Simulation summary

At the rVV10 level, monoclinic NaTaOCl₄ in C2 (ε_biax = -2.4% in the (100) plane) shows a lowest optical phonon at the zone centre (negative if imaginary) of 18.53 cm⁻¹. According to HSE06, cubic La₂PdCu in Fm3̄m has a computed band gap of 0.0 eV. At the r2SCAN level, tetragonal AgLiIn₂Se₄ in I4̄ shows a volume of 27 Å³ per atom. According to mBEEF, cubic SrMgIn₂ in Fm3̄m has a volume of 28 Å³ per atom. According to PBEsol, hexagonal ScS in P6₃/mmc has a volume of 17 Å³ per atom. In the lab, ScS (Fm-3m) shows a volume of 17.23 Å³/atom (diffraction). At the PBEsol level, orthorhombic Pd₂CuAl in Cmmm shows a lowest optical phonon at the zone centre (negative if imaginary) of -34.82 cm⁻¹. At the r2SCAN level, orthorhombic TiGaSi in Cmcm shows a density of states within about 0.2 eV of the Fermi level of 0.483 states/eV per atom, a Drude plasma energy (mean over directions) of 4.498 eV and a resistivity times mean free path, ρλ (mean over directions) of 13.30 10⁻¹⁶ Ω m². At the PBEsol level, CaCdYZn in P4mm shows a volume of 24 Å³ per atom.